Formula, Space group, Method, Result, expt.
Ti₄Ru₃Pd, "Pmmm, No. 47", DFT-r2SCAN, "normalized volume derivative of the magnetic moment, (V/M)(dM/dV) 10.7; B 210 GPa", -
RhZnIn, "Cmcm, No. 63", DFT-r2SCAN, Rh-4d N(EF) per eV per Rh atom 0.55; Zn-3d N(EF) per eV per Zn atom 0.014; In-5s N(EF) per eV per In atom 0.063; In-5p N(EF) per eV per In atom 0.46, -
Lu₂Ir₃Si₅, "Ibam, No. 72", DFT-r2SCAN, first-neighbor distance r(Ir–Si) 2.30 Å; first-neighbor distance r(Lu–Si) 2.91 Å, -
stannite Ag₂ZnSnTe₄, -, r2SCAN+rVV10, V/N 31.6 Å^3/atom, -
ZnCr₂O₄, "P1, No. 1", r2SCAN+U, computed band gap 1.43 eV, -
Cm(CO₃)F, "P6̄2m, No. 189", DFT-r2SCAN, "electron density-of-states effective mass 24 m₀; conduction-band effective DOS at room temperature 3e+21 cm⁻³; E(next same-spin CB) − E(lowest CB) 0.00 eV; mh* 3.9 m₀; m*_DOS,h 16 m₀; effective density of states at the valence band edge at room temperature 1.7e+21 cm⁻³", -
PdPt₃Cu₂, "Fddd, No. 70", DFT-r2SCAN, magnitude of the Cu quadrupole coupling constant 4.53 MHz; highest nuclear quadrupole resonance frequency of copper 2.55 MHz, -
Ce₂ONSe, "P3m1, No. 156", DFT-r2SCAN, Ce 5d PDOS per atom integrated over occupied states 1.5; normalized first moment of the occupied Ce 5d projected density of states about EF -3.71 eV; Ce 4f PDOS per atom integrated over occupied states 1.0; normalized first moment of the occupied Ce 4f projected density of states about EF -1.28 eV; O 2p PDOS per atom integrated over occupied states 4.6; normalized first moment of the occupied O 2p projected density of states about EF -4.63 eV, -
TlYPuCl₆, "P3̄1c, No. 163", r2SCAN+U, yttrium site moment 0.03 μB; plutonium site moment 5.45 μB, -
Ti4GeC2Sb, P-6m2, DFT-r2SCAN, first-neighbor distance r(Ti–C) 2.14 Å; first-neighbor distance r(Ti–Ge) 2.74 Å; first-neighbor distance r(Ti–Sb) 2.88 Å, -
C4H11B10ClNO3Re, P1, r2SCAN+rVV10, V/N 10.7 Å^3/atom, "volume 11.08 Å³/atom (110 K, diffraction)"
Sc₅HfRu₆, "Immm, No. 71", DFT-r2SCAN, absorptive part ε2 of the interband dielectric function averaged from 800 to 2500 nm 8.8, -